Computed values

compound & space group & method & remark & average volume per atom [A^3/atom] & observed \\
\hline
Sr$_{4}$Pb$_{4}$SiGe$_{3}$ & Pm, monoclinic & DFT (r2SCAN) & - & 29.4 & - \\
Mg3La3PdAu2 & P-62m & DFT (r2SCAN) & - & 25.0 & - \\
rubidium silver vanadium selenide Rb$_{2}$AgVSe$_{4}$ & Fddd, orthorhombic & SevenNet-0 (machine-learned potential) & - & 32.8 & volume 30.71 Å³/atom (diffraction) \\
MnCo$_{5}$Ga$_{6}$ intermetallic & Immm, orthorhombic & DFT (r2SCAN) & - & 12.1 & - \\
Ca$_{2}$Nb$_{4}$Ir$_{3}$Pt intermetallic & Amm2, orthorhombic & DFT (r2SCAN) & - & 20.8 & - \\
In3GaAs4 & Amm2 & HISS+SOC & - & 27.8 & - \\
barium uranium cobalt oxide Ba$_{2}$UCoO$_{6}$ & Fm-3m, cubic & DFT-PBEsol & - & 14.1 & - \\
HfTiMoCu intermetallic & P4mm, tetragonal & MACE-MPA-0 (machine-learned potential) & - & 16.5 & - \\
Ag$_{2}$HgSiSTe$_{3}$ & Cm, monoclinic & DFT-PBEsol & - & 28.1 & - \\
PtIn & Pm-3m & rVV10 & - & 18.9 & - \\
manganese carbide Mn$_{3}$C$_{2}$ & R-3c, rhombohedral & DFT (r2SCAN) & - & 9.6 & - \\
LaTi$_{2}$Ga$_{4}$ intermetallic & I4/mmm, tetragonal & PET-MAD-S 1.6 (machine-learned potential) & - & 18.6 & - \\
In$_{4}$AlP$_{3}$Sb$_{2}$ & Imm2, orthorhombic & PET-MAD-S 1.6 (machine-learned potential) & - & 28.0 & - \\
WPt3Ag2 & P4/mmm & DFT-PBEsol & - & 15.5 & - \\
thallium cadmium titanium oxide Tl$_{2}$CdTiO$_{4}$ & I-4, tetragonal & hybrid DFT (HSE06) & - & 18.8 & - \\
Sr$_{3}$SSe$_{2}$ & P-3m1, trigonal & DFT (r2SCAN) & - & 29.7 & - \\
Cu$_{4}$MnTeSe$_{3}$ & Cm, monoclinic & DFT-PBEsol & - & 19.5 & - \\
VCu$_{3}$ intermetallic & I4/mmm, tetragonal & SevenNet-l3i5 (machine-learned potential) & - & 12.5 & - \\
indium gallium arsenide InGaAs$_{2}$ & P-4m2, tetragonal & r2SCAN+D3(BJ)-ATM & - & 25.2 & - \\
scandium indium selenide ScInSe$_{2}$ & R3m, rhombohedral & DFT-PBEsol & - & 24.3 & - \\
V$_{4}$W$_{4}$Sn intermetallic & Imm2, orthorhombic & DFT-PBEsol & - & 15.0 & - \\
PdPt$_{5}$Cu$_{4}$ intermetallic & P2/m, monoclinic & PET-OMat-S (machine-learned potential) & - & 14.2 & - \\
MnCo$_{3}$Ni$_{4}$Al$_{8}$ intermetallic & I4/mmm, tetragonal & DFT (r2SCAN) & doubtful & 12.0 & - \\
MgLaNi2Si2 & P-3m1 & SevenNet-l3i5 (machine-learned potential) & - & 16.8 & - \\